PBEsol run on MoMgSrCdO6 (F-43m) finished: calculated band gap = 0.3 eV
r²SCAN+D3(BJ) run on VCa5O6 (C2/m), +1% [010] uniaxial strain (remark: not the ground state) finished: largest spin moment on one atom = 2.416 μB
HSE06+BSE run on PbCdF6 (R-3), with the lattice vectors of CdRhF6 finished: binding energy of the lowest direct exciton = 1.112 eV, energy of the lowest bright exciton = 3.696 eV, refractive index at 589 nm with excitons = 1.723
PBEsol run on Co3K2CsSe6 (C2/m) finished: transverse speed of sound in a polycrystal = 2.441 km/s, elastic Debye temperature = 291.3 K
r2SCAN run on CdBa2B2O6 (C2/m) finished: energy of formation = -2.7 eV/atom
PBEsol run on AgSnGaF6 (P3), +1.5% biaxial strain in the (0001) plane finished: volume = 14 Å³/atom
HSE06 run on barium zincate (BaZnO2) (Cmcm), ε_biax = -1% in the (001) plane finished: lattice constant a = 3.442 Å, lattice constant b = 11.86 Å, lattice constant c = 6.018 Å, density = 6.345 g/cm³, mean distance to the nearest neighbour = 2.172 Å, shortest distance from Ba to its first shell of neighbours = 2.732 Å
PET-MAD-S 1.6 (machine-learned potential) run on CuPtSr2As2 (P-6m2) finished: shear modulus (Hill average) = 33.00 GPa, Young's modulus (Hill average) = 84.46 GPa, elastic constant C11 = 129.2 GPa, elastic constant C12 = 58.43 GPa, elastic constant C13 = 35.53 GPa, elastic constant C33 = 81.40 GPa
rVV10 run on Se4O9 (R-3), ε_biax = -1% in the (0001) plane finished: energy relative to the unstrained cell = 1.046 meV/atom, mean in-plane stress, positive in tension = -1.379 GPa
PET-OMAD-S (machine-learned potential) run on TaGe2 (P6222) finished: volume = 16 Å³/atom; vs experiment: volume 15.79 Å³/atom (diffraction)
r²SCAN+rVV10 run on MoSnS4 (Cm) finished: density of states within about 0.2 eV of the Fermi level = 0.300 states/eV per atom
HSE12 run on NiNb2 (I4/mcm) finished: volume = 15 Å³/atom
r²SCAN+rVV10 run on Al5Ni (I4/mcm) finished: volume = 15 Å³/atom
HSE06 run on TiSi3C4 (Pmm2) finished: calculated band gap = 2.1 eV
r2SCAN run on MnCd2O3 (P6_3mc) (remark: not the ground state) finished: net moment = 0.8 μB/atom
HSE06 run on CdCs2SeS (Ima2) finished: highest zone-centre vibration of the computed cell = 244.5 cm⁻¹, energy of mixing from Cs2CdS2 and Cs2CdSe2 in the Ibam structure = 3.011 meV/atom
SevenNet-l3i5 (machine-learned potential) run on Ag7Ni (Fm-3m) (remark: without LO-TO splitting) finished: top optical phonon = 186 cm-1
PBEsol run on InCu2Ta (Fm-3m) finished: lowest optical phonon at the zone centre (negative if imaginary) = 137.3 cm⁻¹
r2SCAN run on TaLaBa2O6 (C2/m), ε_biax = -1% in the (001) plane finished: volume = 16 Å³/atom
r2SCAN run on In2Zn3Se6 (R3) finished: elastic constant C33 = 89.86 GPa, elastic constant C44 = 18.08 GPa, Poisson's ratio (Hill average) = 0.281, longitudinal speed of sound in a polycrystal = 3.709 km/s, transverse speed of sound in a polycrystal = 2.046 km/s, elastic Debye temperature = 230.0 K
LDA run on Ga2VF4 (I4/mmm) (remark: doubtful: it includes the strain energy of another functional's geometry) finished: energy of formation = -2.2 eV/atom
r²SCAN+D3(BJ) run on VZrI6 (P-31m), 8 GPa (remark: not the ground state) finished: change in volume = -22.98 %
SevenNet-l3i5 (machine-learned potential) run on Al2PSb (Cm) finished: energy of formation = -0.4 eV/atom
r2SCAN run on Ca2Pd3Sn2 (R3m) finished: volume = 21 Å³/atom
PBEsol run on In7P6As (R3m) finished: calculated smallest direct gap = 0.284 eV
HSE06 run on ScIrCo4 (F-43m) finished: largest spin moment on one atom = 2.121 μB
PBEsol+SOC run on ErSc3In2N6 (P3m1) finished: density of states within about 0.4 eV of the Fermi level = 0.416 states/eV per atom, largest spin moment on one atom = 2.648 μB, largest orbital moment on one atom, in size = 3.793 μB
TASK run on MgNaAgSnS4 (I-4), +2.4% uniaxial strain along [001], other dimensions held finished: calculated band gap = 2.6 eV
PBEsol run on Y2ZnSb4 (P-4m2) finished: lowest optical phonon at the zone centre (negative if imaginary) = 60.14 cm⁻¹, resistivity from phonons at 300 K (in the basal plane) = 14.60 μΩ cm, resistivity from phonons at 300 K (along c) = 65.02 μΩ cm, electron-phonon coupling constant λ = 0.355, electrons' mean free path at 300 K = 10.79 nm
HSE06+D3(BJ) run on VZrBr6 (P-31m) (remark: doubtful) finished: hole mass (harmonic mean over directions) = 2.538 m_e
PBEsol run on FeNbV2 (P4/mmm) finished: lowest optical phonon at the zone centre (negative if imaginary) = 146.7 cm⁻¹
PBEsol run on Ca4AsSe2Cl (I4/mmm) finished: volume = 25 Å³/atom